First-principles data

RS-DDH run on CsAlH2 (Cmcm) finished: theoretical bandgap = 1.60 eV
HSE12 run on CuBiO3, (100)-oriented film, film thickness ~10 Å, plane indexed on the ordered lattice, As replacing the outermost Bi atoms finished: theoretical bandgap = 0.18 eV
hybrid DFT (HSE06) run on Cu2SbTe3 (Cc, No. 9), (010) slab, t_film = 7.3 Å finished: theoretical bandgap = 0.00 eV
r2SCAN+SOC run on Cs3ClBr2 (P-3m1) finished: theoretical bandgap = 4.81 eV
r2SCAN+rVV10 run on MoPtPdNi (P4mm), (110) surface, 5.7 Å film finished: theoretical bandgap = 0.00 eV
HISS run on SnS (Cmc2_1, No. 36) finished: theoretical bandgap = 1.58 eV; vs measured: SnS (orthorhombic (GeS-type, Pnma)): band gap = 1.16 eV (single crystal, 20 K, x-polarised optical absorption)
BLYP run on Ni6Au2Sn4BiSb (P1) finished: theoretical bandgap = 0.00 eV
hybrid DFT (HSE06) run on Y3PdZn3Si2 (P-62m, No. 189), (10-10) slab, t_film = 5.9 Å finished: theoretical bandgap = 0.00 eV
hybrid DFT (HSE06) run on Ta2NbSiC4 (P3m1, No. 156), (11-20) slab, t_film = 8.2 Å finished: theoretical bandgap = 0.00 eV
hybrid DFT (HSE06) run on CsHgBrI2 (P21/m), (100) surface, 7.8 Å film finished: theoretical bandgap = 3.61 eV
hybrid DFT (HSE06) run on Sr4PbSe5 (I4/m, No. 87), (100) slab, t_film = 4.9 Å finished: theoretical bandgap = 1.55 eV
DFT (r2SCAN) run on Zn2In2O5 (R3m, No. 160) finished: theoretical bandgap = 1.31 eV; vs measured: Zn2In2O5 (phase not stated): band gap = 2.9 eV (3.6e+20 carriers per cm³)
DD-RSH-CAM run on CaCdOS (Pmm2, No. 25) finished: theoretical bandgap = 1.73 eV
HISS run on BaThSb2 (R-3m, No. 166) finished: theoretical bandgap = 0.39 eV
HSE12s run on Pd6CuAl2 (Fmmm, No. 69), (100) slab, t_film = 4.0 Å finished: theoretical bandgap = 0.00 eV
DFT (LDA) run on Ti6CuGa2 (P-62m, No. 189) finished: theoretical bandgap = 0.00 eV
hybrid DFT (HSE06) run on Yb2GdIn3 (P-3m1, No. 164) finished: theoretical bandgap = 0.00 eV
DFT (r2SCAN) run on rocksalt ScAs (Fm-3m, No. 225) finished: theoretical bandgap = 0.00 eV; vs measured: band gap = 0 eV (metallic, no gap)
DFT (r2SCAN) run on Mg2YAu (Cmcm, No. 63), (010) slab, t_film = 15.2 Å finished: theoretical bandgap = 0.00 eV
RS-DDH run on KGaSe2 (C2/c) finished: theoretical bandgap = 3.76 eV
hybrid DFT (HSE06) run on ordered In0.5Al0.5Te (R3m, No. 160), (11-20) slab, t_film = 8.1 Å finished: theoretical bandgap = 0.75 eV
DFT-PBEsol run on BaPdO3 (C2/m), (100) surface, 19.5 Å film finished: theoretical bandgap = 1.38 eV
r2SCAN+SOC run on TaMoN (P4/nmm), (101) surface, 5.7 Å film finished: theoretical bandgap = 0.00 eV
r2SCAN+rVV10 run on Mg3Se2Te (Cc, No. 9), (010) slab, t_film = 6.5 Å finished: theoretical bandgap = 2.96 eV
hybrid DFT (HSE06) run on Ti2RhC (R-3m, No. 166), (11-20) slab, t_film = 8.9 Å finished: theoretical bandgap = 0.00 eV
TASK run on Cs2KRbAs6 (Fmm2) finished: theoretical bandgap = 1.01 eV
HSE06+D3 run on SrO4Cl2 (Ccce, No. 68), 2D sheet, 2 ML finished: theoretical bandgap = 4.61 eV
hybrid DFT (HSE06) run on CsK2AsO4 (I-42m, No. 121), (100) slab, t_film = 6.4 Å finished: theoretical bandgap = 4.33 eV
sX-LDA run on CsInBr2 (C2/c, No. 15), (001) slab, t_film = 13.3 Å finished: theoretical bandgap = 2.77 eV
hybrid DFT (HSE06) run on La3Ni4Ga2 (C2/m, No. 12), (010) slab, t_film = 4.2 Å finished: theoretical bandgap = 0.00 eV
HISS run on Ag4Zn5Al (P4/mmm, No. 123), (110) slab, t_film = 5.9 Å finished: theoretical bandgap = 0.00 eV
DFT (r2SCAN) run on Ba3MgO (Pm-3m, No. 221) finished: theoretical bandgap = 0.00 eV